Computed values

Au6CuIn3 (R-3), Pd substituting for Au (next to 5 Au, 1 Cu and 5 In), 1 in 24 by DFT-HSE06 => substitution energy -0.74 eV
RbGeO₆I (112̄0) surface (P312), 7.6 Å thick film by DFT-r2SCAN => surface energy 0.91 J/m2
Mo2S3 (P21/m) by SOGGA11 => density of states within about 0.4 eV of the Fermi level 0.411 states/eV per atom
AlMnTe₄ (P2/m), ultrathin sheet, 1-layer by DFT-HSE06 (remark: doubtful: this k-mesh is coarse for a metal) => work function 5.32 eV
Mn₂CaSb₂ (112̄0) surface (P3̄m1), 6.3 Å thick film by DFT (LDA) (remark: not the ground state; doubtful: it includes the strain energy of another functional's geometry) => surface energy 0.79 J/m2
Nb by DFT (LDA) => volume 17.2 Å³/atom; vs experimental value: volume = 18.07 Å³/atom (diffraction)
WTa₂ZrC₄ (112̄0) surface (R3m), 7.9 Å thick film by DFT-r2SCAN => work function 3.75 eV
NpBaP₂O₈ (C2/c) by DFT-PBEsol => largest spin moment on one atom 2.640 μB
Rh₂MnSc (110) surface (Fm3̄m), 6.5 Å thick film by DFT-r2SCAN => density of states within about 0.2 eV of the Fermi level 0.600 states/eV per atom, spin polarisation near the Fermi level -13.14 %, largest spin moment on one atom 4.268 μB
NbB (Fm3̄m) by DFT-HSE06 => density of states within about 0.4 eV of the Fermi level 0.166 states/eV per atom
Ag₃Au₄ (010) surface (Immm), 10.2 Å thick film by DFT-r2SCAN => density of states within about 0.2 eV of the Fermi level 0.260 states/eV per atom
GaCoIrSc (F4̄3m), Zr-on-Sc substitution, site fraction 1/8 by DFT-PBEsol (remark: doubtful) => spin polarisation near the Fermi level 5.66 %, net spin moment of the cell 0.483 μB